Calculated properties

MgHgSe2 (space group I-42d), +2% uniaxial deformation along [001], cell otherwise fixed; r2SCAN; theoretical smallest direct gap: 1.168 eV
InTaO4 (space group F-43m); LDA; theoretical smallest direct gap: 4.194 eV
Na2CdSnCl6 (space group R3); r2SCAN+SOC; theoretical smallest direct gap: 3.434 eV
YAuSe2 (space group R-3m); WC; theoretical smallest direct gap: 1.994 eV
GaB2As3 (space group I-4m2); PBEsol; theoretical smallest direct gap: 0.393 eV
Ba3SrPb2S8 (space group C2); HSE06; theoretical smallest direct gap: 2.650 eV; hole mass (harmonic mean over directions): 0.743 m_e; shear modulus (Hill average): 14.49 GPa; Young's modulus (Hill average): 37.23 GPa; Poisson's ratio (Hill average): 0.285; longitudinal speed of sound in a polycrystal: 3.246 km/s
KLaTi2O6 (space group C2/m); HSE06; theoretical smallest direct gap: 5.153 eV
Ge2Y2S5 (space group P-3m1); revTPSS; theoretical smallest direct gap: 0.901 eV
stishovite (SiO2) (space group P42/mnm), -1% uniaxial strain along [100]; B1WC; theoretical smallest direct gap: 7.380 eV [lab value: unstrained SiO2 (P42/mnm): optical gap = 8.75 eV (single crystal, 290 K, optical absorption threshold)]
Mg6SSe2Te3 (space group Pm); r2SCAN+rVV10; theoretical smallest direct gap: 2.547 eV
Zn2SiO4 (space group I-42d), under an applied pressure of 3 GPa; r2SCAN+D3(BJ)-ATM; theoretical smallest direct gap: 3.602 eV [lab value: Zn2SiO4 (willemite, R-3) at ambient pressure: band gap = 5.4 eV]
Cs2AgScCl6 (space group Fm-3m); B3PW91; theoretical smallest direct gap: 5.193 eV